DFT results

r2SCAN run on F6 Fr1 Os1 (R-3, no. 148) finished: net magnetic moment = 0.38 μB/atom
LAK run on ZrCoNiSi2 (I-4m2), +2% uniaxial strain along [001], other dimensions held finished: net magnetic moment = 0.29 μB/atom
r²SCAN+rVV10 run on Co1 F6 Sn1 (R-3, no. 148) finished: net magnetic moment = 0.38 μB/atom
MS-PBEl run on Ga1 Ni2 Pd1 (P4/mmm, no. 123), +1.6% (110) biaxial strain, out-of-plane dimension fixed finished: net magnetic moment = 0.25 μB/atom
BEEF-vdW run on YMn2Ge2 (I4/mmm) finished: net magnetic moment = 0.83 μB/atom
HSEsol run on NiAuAg2 (R3m) finished: net magnetic moment = 0.25 μB/atom
HISS run on CuRh2Zn (I-4m2), on the lattice of IrRh2Zn finished: net magnetic moment = 0.35 μB/atom
PBEsol+U run on EuAgSeF (P4/nmm), +3% uniaxial strain along [110], other dimensions held finished: net magnetic moment = 1.75 μB/atom
PBEsol+SOC run on Ni2 O4 Pb1 (Fd-3m, no. 227) finished: net magnetic moment = 0.43 μB/atom
HISS run on hexagonal Mn3Ge (P63/mmc) finished: net magnetic moment = 3.29 μB/atom; vs measured: Mn3Ge (D0_22, I4/mmm): saturation moment per atom = 0.23 μB (298 K, composition Mn3.4Ge)
AM05+SOC run on TiCrNiAl (F-43m) finished: net magnetic moment = 0.39 μB/atom
LDA (VWN) run on Ni1 Ru1 (P4/mmm, no. 123), using the NiPt cell parameters finished: net magnetic moment = 0.00 μB/atom
HSE06 run on F1 Mn1 Se1 (P3m1, no. 156) finished: net magnetic moment = 1.33 μB/atom
LDA run on Co2 In3 Nb3 (P-62m, no. 189) finished: net magnetic moment = 0.05 μB/atom
r²SCAN-L run on Ag1 Ni5 (Cmmm, no. 65) finished: net magnetic moment = 0.49 μB/atom
optB88-vdW run on ThCr2Si2-type LaCo2P2, at a pressure of 6 GPa finished: net magnetic moment = 0.21 μB/atom; vs measured: LaCo2P2 (I4/mmm) at ambient pressure: saturation moment per atom = 0.16 μB
r²SCAN0 run on Co2 Ge1 S4 (I-42m, no. 121) (remark: doubtful: it relaxed to a cell whose proportions differ from the given one's by over 8%) finished: net magnetic moment = 0.00 μB/atom
r2SCAN run on Fe1 W3 (Cmmm, no. 65) finished: net magnetic moment = 0.58 μB/atom
LDA run on Al2 Mn1 Pb1 (I4/mmm, no. 139) finished: net magnetic moment = 0.83 μB/atom
WC run on Mn1 Rh2 Ta1 (P4/mmm, no. 123) finished: net magnetic moment = 0.54 μB/atom
TASK run on Ir1 Sb1 V1 (F-43m, no. 216), at a pressure of 2.5 GPa finished: net magnetic moment = 0.33 μB/atom
PBEsol run on vanadium disulfide (P6_3mc, no. 186) finished: net magnetic moment = 0.17 μB/atom
PBEsol run on Cr1 N1 Zr2 (P-3m1, no. 164) finished: net magnetic moment = 0.00 μB/atom
optB88-vdW run on B2 Cr1 Fe1 (Amm2, no. 38) finished: net magnetic moment = 0.55 μB/atom
HISS run on Al1 Ce1 La1 O6 Ti1 (R3, no. 146) finished: net magnetic moment = 0.20 μB/atom
EV93 run on F6 Mo1 Na1 Tl2 (Fm-3m, no. 225) finished: net magnetic moment = 0.30 μB/atom
r²SCAN+rVV10 run on stannite-type CuMn2InSe4, (001) in-plane biaxial strain of -2.25% finished: net magnetic moment = 0.00 μB/atom
PBEsol run on L21 Ru2MnGa (remark: not the ground state) finished: net magnetic moment = 0.54 μB/atom
LDA run on Ag1 In1 Mn1 Zn1 (P4mm, no. 99) (remark: doubtful: it relaxed to a cell whose proportions differ from the given one's by over 8%) finished: net magnetic moment = 0.56 μB/atom
r²SCAN+D3(BJ) run on Pt2 Se4 Te2 Ti1 (P-3m1, no. 164) finished: net magnetic moment = 0.03 μB/atom
TASK run on Cr1 Nb1 O6 Sr2 (C2/m, no. 12), at a pressure of 6 GPa (remark: not the ground state) finished: net magnetic moment = 0.30 μB/atom
r²SCAN+rVV10 run on Ga1 Ge1 Mn1 (P4/nmm, no. 129), -3.6% (100) biaxial strain, out-of-plane dimension fixed finished: net magnetic moment = 0.78 μB/atom; vs measured: unstrained Ga1 Ge1 Mn1 (P4/nmm): net moment = 0.553 μB/atom (at 4.2 K, from the saturation magnetisation)